First-principles data

| formula | space group | case | theory | cell volume per atom [Å³/atom] | experiment |
|---|---|---|---|---|---|
| OsSb2 | Pnnm | +1% uniaxial strain along [100] | PET-OMat-S (machine-learned potential) | 22.2 | unstrained OsSb2 (Pnnm): volume 21.26 Å³/atom (diffraction) |